Calculations on CoInNbS3 (P21/m) with r²SCAN yield a volume of 20.4 Å³/atom.

Calculations on BaPdAgSn2 (I-4m2) with r²SCAN yield a volume of 26.0 Å³/atom.

Calculations on TeOF2 (Pca21) with r2SCAN+rVV10 yield a volume of 15.8 Å³/atom. When TeOF2 (P21) is measured, the volume is 15.07 Å³/atom (diffraction).

Calculations on Cs2Ag2ZrS4 (C222) with r2SCAN+rVV10 yield a volume of 28.6 Å³/atom.

Calculations on Ca5Sn4 (C2/m) with r²SCAN yield a volume of 30.9 Å³/atom.

With r²SCAN, we obtain for Pm(OH)3 (P63/m) a volume of 9.3 Å³/atom.

Calculations on Bi2Te3 (C2/m) with r2SCAN+rVV10 yield a volume of 35.4 Å³/atom. When Bi2Te3 (R-3m) is measured, the volume is 33.95 Å³/atom (diffraction).

Calculations on SrIrGaAl3 (Pmma) with r²SCAN yield a volume of 19.7 Å³/atom.

With r2SCAN+rVV10, we obtain for Sr2BiSb2 (Immm) a volume of 33.2 Å³/atom.

Calculations on NaTl(SeO4)2 (C2/m) with r²SCAN yield a volume of 14.7 Å³/atom.

Calculations on ScGaAl (Pnma) with r²SCAN yield a volume of 18.0 Å³/atom.

Calculations on KTlTeCl6 (P-31c) with r2SCAN+rVV10 yield a volume of 32.6 Å³/atom.

With r2SCAN+rVV10, we obtain for Ba5RhI5 (C2/m) a volume of 45.0 Å³/atom.

With r2SCAN+rVV10, we obtain for CsNb2PS10 (Pc) a volume of 24.3 Å³/atom.

Calculations on Cs3NaU3Se8 (R-3m) with r2SCAN+rVV10 yield a volume of 34.3 Å³/atom.

With r²SCAN, we obtain for Ti5Co4Ni (P4/mmm) a volume of 13.4 Å³/atom.

Calculations on Rb2CdZn2O4 (C2/m) with r²SCAN yield a volume of 16.1 Å³/atom.

With r2SCAN+U, we obtain for MgFeO3 (Pnma) a volume of 9.5 Å³/atom.

With r²SCAN, we obtain for CsHgF4 (C2/c) a volume of 19.9 Å³/atom.

With r²SCAN, we obtain for Rb3LiPu2O9 (P-3m1) a volume of 15.4 Å³/atom.

With r²SCAN, we obtain for MoPd2Ge3 (Pmc21) a volume of 15.8 Å³/atom.

Calculations on Sc6RhAg (I4/mmm) with r²SCAN yield a volume of 21.7 Å³/atom.

Calculations on MgHf5Ir6 (Immm) with r²SCAN yield a volume of 17.0 Å³/atom.

With r²SCAN, we obtain for Sr8Sn2Ge (C2/m) a volume of 39.5 Å³/atom.